Calculated properties

monoclinic Al2Ga4NSb5 (Pm) | GGA-PBEsol | computed band gap: 0.00 eV
YCuSnS3 (P21/m), -1.5% biaxial strain in the (001) plane | HSE | computed band gap: 2.07 eV
cubic PbAu2Gd (Fm-3m) | GGA-PBEsol | computed band gap: 0.00 eV
CsZnP (P-6m2), -2.4% uniaxial strain along [1-100], other dimensions held | r2SCAN0+SOC | computed band gap: 2.20 eV
monoclinic GaAuNa2F6 (C2/m), (100) in-plane biaxial strain of -0.5% | WC | computed band gap: 2.85 eV
monoclinic CI3F3Si (C2/m) | SCAN+rVV10 | computed band gap: 3.40 eV
orthorhombic ordered AlAs0.8Sb0.2 (Imm2), (001) in-plane biaxial strain of +3.6% | r2SCAN50 | computed band gap: 3.55 eV
InSbP2O8 (C2/m) | r2SCANh | computed band gap: 3.46 eV
cubic ordered FeAl1.5Ga0.5 (Fd-3m) | HISS | computed band gap: 0.00 eV
TaP (I41md), +1.6% uniaxial strain along [110] | WC | computed band gap: 0.00 eV; vs observed: unstrained TaP (I41md): band gap 0 eV (metallic, no gap)
rhombohedral ordered SnS0.4Se0.4Te0.2 (R3m) | GGA-PBEsol (remark: doubtful: this method may have relaxed the cell to another structure than the given one) | computed band gap: 0.00 eV
rhombohedral Co3RuMo2 (R-3m) | PBEsol+DMFT | computed band gap: 0.00 eV